monoclinic Ag3 Ca1 In1 Sr1 in Cm by DFT (PBEsol) → density of states within about 0.4 eV of the Fermi level 0.542 states/eV per atom, highest zone-centre vibration of the computed cell 163.9 cm⁻¹, energy of mixing from Sr2Ag3In and Ca2Ag3In in the Cm structure 5.009 meV/atom
La4Al3GaO12 in P-1 by DFT (PBEsol) → electron effective mass 0.90 m_e
tetragonal Ga3 La1 Pd1 in I4mm by DFT (PBEsol) → volume 20 Å³/atom
HfGeO4 in I-4m2 by DFT (PBEsol) → theoretical band gap 3.0 eV
D022 VAl3, ε_[100] = +0.8%, uniaxial by HSE06 hybrid DFT → volume 14 Å³/atom
orthorhombic S2 Te1 Zn3 in I212121, +1% (001) biaxial strain by Stillinger-Weber (force field) → volume 22 Å³/atom
tetragonal O4 V1 Y1 in I41/amd, [001], [100] shear strain component = +4.5% by HISS+SOC (remark: without LO-TO splitting) → highest zone-center phonon 974 cm-1 [experiment: unstrained O4 V1 Y1 (I41/amd): highest zone-centre phonon 891 cm⁻¹ (powder, FT-Raman)]
tetragonal C1 Si6 Sn1 in P-42m, -1.2% (001) biaxial strain by SCAN+rVV10 → volume 18 Å³/atom
orthorhombic ordered Zn0.75Cd0.25O in Pmmm by HSE06 hybrid DFT → theoretical band gap 1.6 eV [experiment: Zn0.75Cd0.25O (alloy, P63mc): band gap 2.46 eV (film, near-band-edge luminescence)]
LaYO3 in R-3 by DFT (PBEsol) → lattice constant a 5.951 Å, lattice constant c 15.31 Å, density 5.852 g/cm³, mean distance to the nearest neighbour 2.266 Å
monoclinic ordered Cd0.25Hg0.5Zn0.25Te0.75S0.25 in Pm by MACE-MPA-0 (machine-learned potential) → transverse speed of sound in a polycrystal 1.510 km/s, elastic Debye temperature 158.0 K
tetragonal Be1 S2 Zn1 in I-42d by SG4 → theoretical smallest direct gap 2.932 eV